DFT results

[MACE-MPA-0 (machine-learned potential)] Al4Ga2PAs5 in No. 156: volume = 23.1 Å³/atom
[PBEsol] Bi4Pt4Y3La in No. 8, biaxially strained by +2.4% in the (001) plane: lattice constant a = 16.10 Å, lattice constant b = 4.855 Å, lattice constant c = 8.049 Å, density = 10.84 g/cm³, mean distance to the nearest neighbour = 2.874 Å, shortest distance from La to its first shell of neighbours = 2.948 Å
[PBEsol] CuO in No. 131, biaxially strained by +4.5% in the (100) plane: density of states within about 0.2 eV of the Fermi level = 0.559 states/eV per atom, mean Fermi velocity = 2.996 10⁵ m/s, energy relative to the unstrained cell = 37.33 meV/atom, mean in-plane stress, positive in tension = 12.56 GPa
[PBE] AgMo in No. 65, uniaxial strain ∥ [001]: +2%, transverse dimensions constant: lowest optical phonon at the zone centre (negative if imaginary) = 59.95 cm⁻¹
[PBE] BiSrBa in No. 44, biaxially strained by -2.4% in the (100) plane: energy relative to the unstrained cell = 10.53 meV/atom, mean in-plane stress, positive in tension = -1.590 GPa
[r2SCAN] ZnSnGe2O7 in C2: density = 5.427 g/cm³, mean distance to the nearest neighbour = 1.796 Å, lattice constant a = 6.647 Å, lattice constant b = 8.505 Å, lattice constant c = 4.933 Å, β of the conventional cell = 104.4 °
[LDA] berlinite AlPO4 in No. 152, biaxially strained by -2% in the (0001) plane: calculated band gap = 5.36 eV; vs measured: unstrained AlPO4 (phase not stated): optical gap 8.1 eV
[PET-MAD-S 1.6 (machine-learned potential)] ordered NiGe0.5Si0.5 in No. 4, biaxially strained by +0.5% in the (001) plane (remark: doubtful: it relaxed to a cell whose proportions differ from the given one's by over 8%): volume = 12.3 Å³/atom
[BLYP] Ag2Cu2Al in R3m, +2.4% uniaxial strain along [0001]: energy relative to the unstrained cell = 2.824 meV/atom, uniaxial stress, positive in tension = 2.231 GPa
[r2SCAN] ordered Ta0.5Nb0.5MoAl6 in No. 47, biaxially strained by -1.5% in the (001) plane: density of states within about 0.4 eV of the Fermi level = 0.372 states/eV per atom, energy relative to the unstrained cell = 7.711 meV/atom, mean in-plane stress, positive in tension = -5.470 GPa
[PBE] ZrPt3Se8 in P2/m, at 2 GPa: density of states within about 0.4 eV of the Fermi level = 0.277 states/eV per atom
[LDA] ordered LiTa0.5Nb0.5O3 in No. 146, pressure: 3 GPa (remark: doubtful): hole mass (harmonic mean over directions) = 3.193 m_e
[LDA] ZrS2, 2D slab, uniaxially strained by +4% along a shortest lattice vector, transverse dimensions unchanged: electron affinity = 5.45 eV
[PBE] zincblende BeO, biaxially strained by +1.6% in the (111) plane: static dielectric constant = 7.6; vs measured: unstrained BeO (P63mc): static permittivity 6.7 (ceramic)
[r2SCAN] ordered In0.75Ga0.25Te0.5Se0.5 in No. 5, -1.6% uniaxial deformation along [001]: volume = 30.5 Å³/atom
[PET-OMAD-S (machine-learned potential)] ordered In0.5Ga0.25Al0.25Sb in No. 6: bulk modulus = 45 GPa
[r2SCAN] GaIn5Sb6 in No. 12: shortest distance from In to its first shell of neighbours = 2.992 Å, longest distance from In to its first shell of neighbours = 3.099 Å
[PBE] TiSiC2 in No. 8, pressure: 1.5 GPa: volume = 11.7 Å³/atom
[MS2] VN in No. 194: volume = 8.6 Å³/atom; vs measured: VN (Fm-3m): volume 8.79 Å³/atom (diffraction)
[rev-vdW-DF2] NbOCl3 in P-421m, +3.6% uniaxial strain along [100] (remark: doubtful): hole mass (harmonic mean over directions) = 2.692 m_e
[PBE] TaN in No. 194: density = 15.08 g/cm³, mean distance to the nearest neighbour = 2.217 Å, lattice constant a = 2.968 Å, lattice constant c = 5.631 Å, mean distance from the Ta site to its 6 nearest neighbours = 2.217 Å; vs measured: a = 3.048, c = 4.918 Å (diffraction); TaN (hexagonal, P-62m): density 14.36 g/cm³ (theoretical (X-ray) density)
[r2SCAN] anti-K2NiF4-type Ca4Sb2O: volume = 25.7 Å³/atom; vs measured: volume 25.53 Å³/atom (diffraction)
[PBEsol] Bi2Mg in No. 191 (remark: doubtful): density of states within about 0.2 eV of the Fermi level = 0.613 states/eV per atom, mean Fermi velocity = 8.570 10⁵ m/s
[PBE] Pb2SSe in R-3m, +3% biaxial strain in the (11-20) plane (remark: without LO-TO splitting): highest zone-center phonon frequency = 176 cm-1
[PBEsol] PdNiGeSi in P4mm, +1.6% biaxial strain in the (100) plane: volume = 13.5 Å³/atom
[PBE+U] GaCoO3 in No. 63: volume = 10.5 Å³/atom
[MS2] AlSc2BN4 in No. 6: hole mass (harmonic mean over directions) = 1.948 m_e
[HSEsol] PrN in Fm-3m: largest spin moment on one atom = 1.746 μB
[PBEsol] Fe2AsI in No. 187, lattice parameters set to Fe2AsBr values: mean distance to the nearest neighbour = 2.411 Å, mean distance from the I site to its 6 nearest neighbours = 2.741 Å
[PBEsol] ordered GaAs0.25Sb0.75 in No. 156: density of states within about 0.2 eV of the Fermi level = 0.039 states/eV per atom
[r2SCAN] W2ReS6O3 in Cmmm (remark: doubtful: it includes the strain energy of another functional's geometry): formation energy = -0.67 eV/atom
[SevenNet-0 (machine-learned potential)] CdV3N in No. 221: volume = 12.7 Å³/atom